(100)-oriented C3 Ta2 Ti1 surface (space group C2/m), t_film = 19.8 Å; PBEsol; density of states within about 0.2 eV of the Fermi level: 0.332 states/eV per atom
(010)-oriented Al1 Co2 Ir1 surface (space group Immm), t_film = 6.1 Å; PBE; magnetic moment: 0.81 μB per atom
Heusler Ni2MnSn (space group Fm-3m), (110) surface, 8.4 Å film; PBE; magnetic moment: 1.09 μB per atom
Ti2Pt3Se10 (space group P-3m1), neutral Ti vacancy, 45-atom cell; PBE+D3(BJ); density of states within about 0.4 eV of the Fermi level: 0.372 states/eV per atom
BiPd (space group P63/mmc); PET-MAD-S 1.6 (machine-learned potential); volume: 22.6 Å³ per atom; vs experimental value: volume 22.04 Å³/atom (diffraction)
Hg4SeS3 (space group P-43m), neutral S vacancy, 32-atom cell; PBEsol; mean outward shift of the defect site's first shell of neighbours: -0.077 Å; largest shift of a host atom: 0.782 Å
NiAs-type PtSn (space group P63/mmc), neutral Pt vacancy, 32-atom cell; BLYP; density of states within about 0.4 eV of the Fermi level: 0.403 states/eV per atom
Bi1 Sb1 Se1 Te2 (space group C2/m); PBE+D3(BJ); formation energy: -0.24 eV per atom
Ge1 Sb2 Sn1 Te5 (space group Cm); LDA (remark: doubtful: it includes the strain energy of another functional's geometry); formation energy: -0.08 eV per atom
As2 Ga3 Sb1 (space group Imm2); PBEsol; volume: 24.5 Å³ per atom
Ge2 Hf1 Si2 Ti1 (space group C2); PW91 (remark: doubtful: it includes the strain energy of another functional's geometry); formation energy: -0.41 eV per atom
InCu7O4 (space group P2/m), neutral Cu vacancy (site 4 of 4), 24-atom cell; PBE; mean outward shift of the defect site's first shell of neighbours: 0.077 Å; largest shift of a host atom: 0.305 Å